Calculated properties

HSE predicts that Ti₂W₃O₁₂ in Pbcn (on the lattice of In2W3O12) has a magnetization M of 0.12 μB per atom.
r²SCAN predicts that SiSn in P3m1 has a median photon energy of the optical transitions of 3.457 eV.
HSE predicts that cubic Hf₃N₄ (+1.2% uniaxial strain along [111]) has a calculated lowest direct bandgap of 1.951 eV, a m_h* (harmonic average over directions) of 0.489 mₑ, an E_strain of 1.408 meV/atom and a σ (uniaxial, tension positive) of 3.436 GPa. In experiments on unstrained Hf3N4 (I-43d), the band gap is 2.05 eV (soft X-ray absorption and emission spectroscopy).
r²SCAN gives PuRu2 in Fd-3m (remark: doubtful) a magnetization M of 1.12 μB per atom.
GGA-PBEsol gives MgHg₂Zn₃Te₆ in Pmm2 a speed of sound (shear waves, polycrystal) of 1.666 km s⁻¹ and a Θ_D (elastic) of 177.2 K.
HSE predicts that La2Y2PtCu3 in Cm has a DOS within ~0.4 eV of E_F of 0.693 states/eV per atom.
r²SCAN predicts that AlCrNi2C in P4/mmm has a crystallographic density D_x of 6.373 g/cm3, an average nearest-neighbour interatomic distance of 2.049 angstrom, a lattice constant a of 3.784 angstrom, a c of 3.793 angstrom and an average distance from the Cr site to its 2 nearest neighbors of 1.896 angstrom.
HSE06+BSE predicts that CaB₂O₃F₂ in P31m (on the lattice of SrB2O3F2) has a binding energy of the first direct exciton of 1.106 eV, a lowest bright exciton energy of 7.326 eV and a n_BSE(589 nm) of 1.642.
GGA-PBEsol predicts that Hf4MnCu in P4/mmm (+1% uniaxial strain along [100], other dimensions held) has a spin polarisation in the vicinity of the Fermi level of -20.93 % and a σ (uniaxial, tension positive) of 2.156 GPa.
HSE06+D3 predicts that C₈H₂₆Al₂N₄ in P1̄ has a V/N of 8.3 A^3/atom.
r²SCAN+rVV10 gives Hf₄NbMoSe₆Te₆ in P1 a DOS within ~0.4 eV of E_F of 0.320 states/eV per atom, a spin polarisation in the vicinity of the Fermi level of 5.55 % and a largest atomic spin magnetic moment of 1.045 μ_B.
HSE predicts that HgZn₄S₂Te₃ in Cm (-0.75% biaxial strain in the (001) plane) has a V/N of 26.0 A^3/atom.
mBEEF predicts that BiS2 in C2/m (on the lattice of SbS2) has a calculated lowest direct bandgap of 1.187 eV.
GGA-PBEsol gives Ba₂MnZn₂As₂O₂ in I4/mmm (no spin) a DOS within ~0.4 eV of E_F of 0.588 states/eV per atom and an energy difference ΔE with respect to the ferromagnetically initialised state of 1296 meV per Mn atom.
r²SCAN predicts that CdZn₂O₃ in P3m1 (+1.5% biaxial strain in the (10-10) plane) has a c of 16.96 angstrom, a crystallographic density D_x of 6.012 g/cm3, an average nearest-neighbour interatomic distance of 2.020 angstrom, a distance from cadmium to the closest atom in its first coordination shell of 2.167 angstrom, a maximum first-shell Cd–neighbour separation r_max of 2.218 angstrom and a strain along the (101̄0) plane normal of -1.884 %.
GGA-PBEsol predicts that Co₅Ga₃ in Cmmm has a formation energy from the elements of -0.19 eV per atom.
HSE predicts that VMoF₆ in R3̄ has a V/N of 14.0 A^3/atom.
GGA-PBEsol gives Zn2SiO4 in I4/mmm a calculated band gap E_g of 1.56 eV. In the lab, Zn2SiO4 (willemite, R-3) shows a band gap of 5.4 eV.
GGA-PBEsol gives SrLa₂Te₂F₄ in I4/mmm (-1% uniaxial strain along [001]) a m_h* (harmonic average over directions) of 0.412 mₑ, an E_strain of 0.555 meV/atom and a σ (uniaxial, tension positive) of -0.752 GPa.
GGA-PBEsol predicts that Ta2WMoCo8 in P3m1 has a lowest zone-centre optic mode frequency (negative when imaginary) of 49.69 cm^-1.
N12 predicts that MnGe₄Se₅ in I4 (remark: not the ground state) has a magnetization M of 0.50 μB per atom.
EAM (force field) predicts that Fe₃Pd₃Pt₂Ni₂ in Pm has a V/N of 12.8 A^3/atom.
GGA-PBEsol gives VSn₄ in I4̄2m a DOS within ~0.4 eV of E_F of 0.617 states/eV per atom.
mBEEF gives FeNi5 in Cmmm a magnetization M of 1.10 μB per atom.
MS-PBEl gives Mg₃HfTi₂Ag₆ in Cmmm (-2% uniaxial strain along [100]) a magnetization M of 0.28 μB per atom.
GGA-PBEsol gives La₃O in P6₃22 a DOS within ~0.2 eV of E_F of 1.200 states/eV per atom, an isotropic shear modulus μ (Hill approximation) of 18.70 GPa, an isotropic Young's modulus in the Voigt–Reuss–Hill (VRH) scheme of 49.92 GPa, a single-crystal elastic constant C11 of 73.56 GPa, a single-crystal elastic constant C12 of 39.71 GPa and a single-crystal elastic constant C13 of 37.53 GPa.
SG4 predicts that La₂NOCl in P3m1 has a V/N of 20.3 A^3/atom.
r²SCAN gives Ta3Sn in Pm-3n (+3% uniaxial strain along [111], other dimensions held) a DOS within ~0.2 eV of E_F of 1.024 states/eV per atom, an E_strain of 10.77 meV/atom and a σ (uniaxial, tension positive) of 5.932 GPa.
GGA-PBEsol gives Ba₆HfTi₃O₁₄ in Amm2 (remark: doubtful) a m_h* (harmonic average over directions) of 5.167 mₑ.
GGA-PBEsol predicts that NbMn₂Ga in Fm3̄m (spins alternating (111) planes) has a crystallographic density D_x of 8.829 g/cm3 and an average nearest-neighbour interatomic distance of 2.553 angstrom.
RS-DDH gives C13H10N4Te5 in C2 (-0.75% biaxial strain in the (010) plane) a calculated band gap E_g of 2.48 eV.
r²SCAN+D3(BJ) predicts that 1T-TiS2 in P-3m1 (+2% uniaxial strain along [0001], other dimensions held) has an E_strain of 0.569 meV/atom and a σ (uniaxial, tension positive) of 0.818 GPa.